Simulation summary

DFT (r2SCAN) gives Ti₅Mn₄ in R3̄ a magnetic moment per atom of 0.32 μB/atom.
r²SCAN+rVV10 gives CuNiCoSnS₄ in P2₁/c a magnetic moment per atom of 0.00 μB/atom.
r²SCAN+rVV10 predicts that PdIr₂S₄ in P2₁/c has a magnetic moment per atom of 0.00 μB/atom.
r²SCAN+rVV10 gives AuSbS₃ in Pmmm a magnetic moment per atom of 0.00 μB/atom.
r²SCAN+U+rVV10 gives LiV₄OF₁₅ in Amm2 a magnetic moment per atom of 0.00 μB/atom.
DFT (r2SCAN) predicts that MnCo₃ in Immm has a magnetic moment per atom of 2.27 μB/atom. As measured, Co0.75Mn0.25 (alloy, Fm-3m) has a saturation moment per atom of 0.5 μB (magnetisation).
r²SCAN+U gives ZnPtCrO₃ in P3m1 (remark: the magnetic order is undecided) a magnetic moment per atom of 0.50 μB/atom.
r²SCAN+rVV10 gives GaCrMoTe4 in R3m (remark: the magnetic order is undecided) a magnetic moment per atom of 0.43 μB/atom.